When Cu20Zn3Be7O40 [P3m1] is calculated with DFT-r2SCAN, the mass density is 5.58 g/cm³, the energy above the lowest-energy combination of other phases is 71 meV/atom and the cohesion energy is 4.30 eV atom⁻¹. When Bi2PoTe2 [R-3m, no. 166] is calculated with r2SCAN+D4, the net magnetic moment μ is 0.00 Bohr magnetons per atom. We ran r2SCAN+U on CrNi6O8 [Fm-3m, no. 225] and found that its bulk modulus B is 182 GPa. When ordered PrMn2Ge0.25Si0.75C [Pmm2, no. 25] is calculated with DFT-r2SCAN, the mean atomic volume is 15.9 Å³/atom. We ran DFT-r2SCAN on Ga5Ge3 [P-43m, no. 215] and found that its mean atomic volume is 23.9 Å³/atom. We ran DFT-r2SCAN on MnTi15C10 [R3m, no. 160] and found that its bulk modulus B is 173 GPa. We ran the learned potential PET-MAD, at its own relaxed structure and not DFT's on Ag4La [I4/mmm, no. 139] and found that its MLIP-relaxed volume is 22.08 Å³/atom, its formation energy ΔEf with structures relaxed and evaluated by a machine-learned interatomic potential is -0.130 eV atom⁻¹ and its machine-learned force field energy above the hull of competing phases at MLFF-optimised geometries is 97 meV/atom. We ran DFT-r2SCAN on MgCa2Li4Si2N6 [C2/m, no. 12] and found that its mean atomic volume is 10.7 Å³/atom. When CaNiIn2O5 [P2/m] is calculated with r2SCAN+U, the mass density is 6.28 g/cm³ and the energy above the lowest-energy combination of other phases is 41 meV/atom. We ran DFT-r2SCAN on CaRuGe2 [Cmcm] (no spin) and found that its formation energy from the elements is -0.52 eV atom⁻¹. When ε-NbN [P63/mmc] is calculated with DFT-r2SCAN, the mean atomic volume is 10.9 Å³/atom. Experimentally, NbN (Fm-3m) has a volume of 10.50 Å³/atom (diffraction). We ran DFT-PBEsol on the (301) surface of Mo2CrB2 [P4/mbm] (no spin) and found that its surface formation energy is 3.66 J/m^2. We ran DFT-r2SCAN on a L21 AlVFe2(111) slab (spin polarization neglected) (remark: may be polar) and found that its surface formation energy is 3.89 J/m^2. We ran r2SCAN+U on MnCo3F12 [P-1, no. 2] and found that its formation energy from the elements is -2.31 eV atom⁻¹. When Bi12Mn6Mg6BaCs5 [Pmm2, no. 25] is calculated with DFT-r2SCAN, the mass density is 6.15 g/cm³, the energy above the lowest-energy combination of other phases is 23 meV/atom, the cohesion energy is 2.50 eV atom⁻¹ and the D(EF) is 0.26 per eV per atom. When Al5Mo3Ti2 [R-3m, no. 166] is calculated with DFT-r2SCAN, the net magnetic moment μ is 0.00 Bohr magnetons per atom. We ran DFT-r2SCAN on FeMn3 [P4/mmm, no. 123] and found that its net magnetic moment μ is 1.24 Bohr magnetons per atom. We ran r2SCAN with spin-orbit coupling in second variation on Al6FeCrZrHf3 [P3m1, no. 156] and found that its magnetic anisotropy energy density K calculated with the r²SCAN functional is -2.16 MJ/m³, its E_MCA per magnetic atom from r2SCAN is -1.373 meV and its r2SCAN orbital moment on the atom with the largest magnetic moment is -0.032 Bohr magnetons. We ran r2SCAN+rVV10 on Ba2OSe [Pmmn, no. 59] and found that its mass density is 5.26 g/cm³, its energy above the lowest-energy combination of other phases is 25 meV/atom and its cohesion energy is 5.09 eV atom⁻¹. We ran r2SCAN+rVV10 on RuO3 [Ama2, no. 40] and found that its net magnetic moment μ is 0.00 Bohr magnetons per atom. We ran DFT-r2SCAN on Mn3BaSe4 [Cmcm, no. 63] and found that its mean atomic volume is 24.2 Å³/atom. We ran DFT-r2SCAN on Ra4RbB3N6 [Im-3m, no. 229] and found that its mean atomic volume is 20.4 Å³/atom. We ran r2SCAN+rVV10 on CuSn2O3 [I4/mmm] and found that its net magnetic moment μ is 0.00 Bohr magnetons per atom. We ran r2SCAN+U on TiHf2O5 [Pnma, no. 62] and found that its mass density is 7.77 g/cm³ and its energy above the lowest-energy combination of other phases is 108 meV/atom.